DFT results

Ag5Pd [Cmmm] was studied in DFT-r2SCAN, where its ΔH_f equals -0.05 eV/atom.
Within DFT-r2SCAN, CrCsSe2 [R-3m] is found to have a hole eff. mass (directional harmonic avg.) of 0.861 m₀ and a highest spin magnetic moment among all atomic sites of 2.979 μ_B.
Ge12SiSn3 [P3m1] was studied in GFN1-xTB (tight binding), where its compression modulus equals 66 GPa.
Within DFT-PBEsol, HfIn2MgO6 [R-3] (ε_[1-100] = -1%, uniaxial) is found to have a calculated bandgap of 2.56 eV.
Be4Cd2Se3Te3 [P3m1] was studied in r2SCAN0, where its calculated minimum direct band gap equals 2.218 eV.
Within MGGAC, Co2Ni2PtSi10 [R3m] (pressure: 3 GPa) is found to have an electronic density of states near the Fermi level (within about 0.4 eV) of 0.177 states/eV per atom.
C2Si5Sn [Pmm2] (shear strain of +3.6% between the [010] and [100] directions) was studied in DFT-HSE06, where its calculated bandgap equals 0.00 eV.
Within DFT-PBEsol, SbPS2Se2 [P1] is found to have a hole eff. mass (directional harmonic avg.) of 1.109 m₀, a shear modulus (VRH average) of 10.30 GPa, a polycrystalline Young's modulus (Hill) of 25.73 GPa, a Poisson's ratio from the Hill-averaged bulk and shear moduli of 0.249 and a speed of sound (longitudinal, polycrystalline) of 2.751 km/s.
HgLiRbTe2 [I-4m2] (cell parameters taken from CsLiHgTe2) was studied in DFT-r2SCAN, where its calculated bandgap equals 1.01 eV.
FePt3Zn2 [P4/mmm] was studied in DFT-PBEsol (remark: doubtful: the cell is unstable against strain in DFT), where its elastic constant C11 equals 177.6 GPa, its elastic constant C12 equals 244.6 GPa, its elastic constant C13 equals 170.1 GPa, its elastic constant C33 equals 319.7 GPa and its elastic constant C44 equals 86.98 GPa.
Lu2Si2Zn [Immm] was studied in DFT-HSE06 (remark: doubtful: it includes the strain energy of another functional's geometry), where its ΔH_f equals -0.64 eV/atom.
Ge5SiV2W [P1] (ε_[010] = -2.4%, uniaxial) was studied in DFT-r2SCAN, where its calculated bandgap equals 0.00 eV.
Within vdW-DF-cx, Hf2Se10Sn2Zr [P-3m1] is found to have a CBM effective mass of 0.41 m₀.
Within DFT-PBEsol, Ga2InSb5Y2 [I4mm] is found to have a cell volume per atom of 26.7 A^3/atom.
As2NNi2Sr2 [C2/m] (ε_[001] = +1%, uniaxial) was studied in DFT-PBEsol, where its electronic density of states near the Fermi level (within about 0.2 eV) equals 0.602 states/eV per atom, its strain energy per atom equals 0.635 meV atom⁻¹ and its tension-positive uniaxial stress equals 1.035 GPa.
ClFH8P2 [F-43m] was studied in WC (remark: doubtful), where its hole eff. mass (directional harmonic avg.) equals 1.237 m₀.
CoCu2S4Sn [Fmm2] (ε_[010] = -3%, uniaxial) was studied in DFT-HSE06, where its calculated bandgap equals 1.13 eV.
GeSeSnTe [Pmmm] was studied in PET-MAD-S 1.6 (machine-learned potential) (remark: without LO-TO splitting), where its highest-frequency Γ mode without LO–TO splitting equals 113 cm⁻¹.
t-HfO2 was studied in DFT-r2SCAN, where its cell volume per atom equals 10.9 A^3/atom. Experiment gives HfO2 (P21/c) a volume of 11.53 Å³/atom (diffraction).
Cu2S4SnZn [I-4] (ε_[110] = -2.4%, uniaxial) was studied in DFT-HSE06, where its calculated bandgap equals 1.49 eV.
Within DFT-HSE06, Br3Cl2GeIRb2 [P1] (remark: doubtful: it includes the strain energy of another functional's geometry) is found to have a relative energy taking the Cm atomic ordering with 60% unlike-species pairs as zero of 4.833 meV atom⁻¹.
Within DFT (LDA), C15 Al2U (ε_[001] = +2.4%, uniaxial) is found to have an electronic density of states near the Fermi level (within about 0.2 eV) of 1.861 states/eV per atom, a near-E_F spin polarization of 25.12 %, a highest spin magnetic moment among all atomic sites of 1.573 μ_B, a strain energy per atom of 6.305 meV atom⁻¹ and a tension-positive uniaxial stress of 4.732 GPa.
SSe3Sn2 [P3m1] was studied in DFT (LDA), where its electronic density of states near the Fermi level (within about 0.2 eV) equals 0.470 states/eV per atom.
Cu4Sc3 [I4/mmm] was studied in DFT-r2SCAN, where its elastic constant C13 equals 75.06 GPa, its elastic constant C33 equals 134.9 GPa, its elastic constant C44 equals 49.62 GPa, its highest spin magnetic moment among all atomic sites equals 0.337 μ_B, its Poisson's ratio from the Hill-averaged bulk and shear moduli equals 0.304 and its speed of sound (longitudinal, polycrystalline) equals 5.170 km/s.